Simulation summary

Crystal	Space group	Method	Phonon thermal conductivity at T = 300 K (Slack model) [W m⁻¹ K⁻¹]	measured
chalcopyrite magnesium silicon arsenide	-	Slack's formula on r²SCAN's elastic constants	5.3	-
Ir$_{2}$Pt$_{3}$P$_{10}$	P2$_{1}$/c, No. 14	Slack's formula on r²SCAN's elastic constants	17.1	-
BeO	F-43m	Slack's formula on r²SCAN's elastic constants	192.9	BeO (alpha, P63mc): thermal conductivity 2.72 W/(cm K) (300 K)
KZr$_{2}$Ni$_{2}$BiSb$_{2}$	P3m1, No. 156	Slack's formula on r²SCAN's elastic constants	5.2	-
CuAu$_{2}$O$_{4}$	I4$_{1}$/a, No. 88	Slack's formula on r²SCAN+U's elastic constants	0.8	-
ZnGa$_{2}$SnN$_{4}$	P-42m, No. 111	Slack's formula on r²SCAN's elastic constants	15.5	-
MgGa2GeN4	Pmn21	Slack's formula on r²SCAN's elastic constants	15.2	-
MgGeTeO6	P42nm	Slack's formula on r²SCAN's elastic constants	16.7	-
NiMn(BO$_{3}$)$_{2}$	R-3, No. 148	Slack's formula on r²SCAN+U's elastic constants	23.0	-
Ni$_{17}$O$_{24}$	P2/m, No. 10	Slack's formula on r²SCAN+U's elastic constants	5.3	-
CuPd$_{3}$O$_{4}$	Pmna, No. 53	Slack's formula on r²SCAN+rVV10's elastic constants	0.9	-
IrPTe	Pca2$_{1}$, No. 29	Slack's formula on r²SCAN's elastic constants	22.3	-
ZnMnS$_{2}$	P-4m2, No. 115	Slack's formula on r²SCAN's elastic constants	3.9	-
RbNbO$_{3}$ (rubidium niobate)	P4mm, No. 99	Slack's formula on r²SCAN's elastic constants	5.2	-
Ni5O8	R-3m	Slack's formula on r²SCAN+U's elastic constants	9.8	-
LiZnGaGeP$_{2}$S$_{2}$	P-4, No. 81	Slack's formula on r²SCAN's elastic constants	2.8	-
LiGaGe$_{2}$N$_{4}$	I-42m, No. 121	Slack's formula on r²SCAN's elastic constants	25.5	-
YGeAsO6	P312	Slack's formula on r²SCAN's elastic constants	15.3	-
CuBe$_{4}$O$_{4}$F	R-3m, No. 166	Slack's formula on r²SCAN+U's elastic constants	22.5	-
Mg$_{3}$Zn$_{3}$Mn$_{2}$Mo$_{7}$ON$_{14}$	P3m1, No. 156	Slack's formula on r²SCAN's elastic constants	11.8	-
luzonite-type InGa$_{3}$N$_{4}$	-	Slack's formula on r²SCAN's elastic constants	16.4	In0.25Ga0.75N (alloy, P63mc): thermal conductivity 2.8 W/(m K) (film, 608 nm, 295 K, time-domain thermoreflectance)
Mg2Be4CO4	I4/mmm	Slack's formula on r²SCAN's elastic constants	45.7	-
Ra$_{2}$SiO$_{4}$	Pnma, No. 62	Slack's formula on r²SCAN's elastic constants	1.7	-
K2SiS4	P-1	Slack's formula on r²SCAN's elastic constants	0.9	-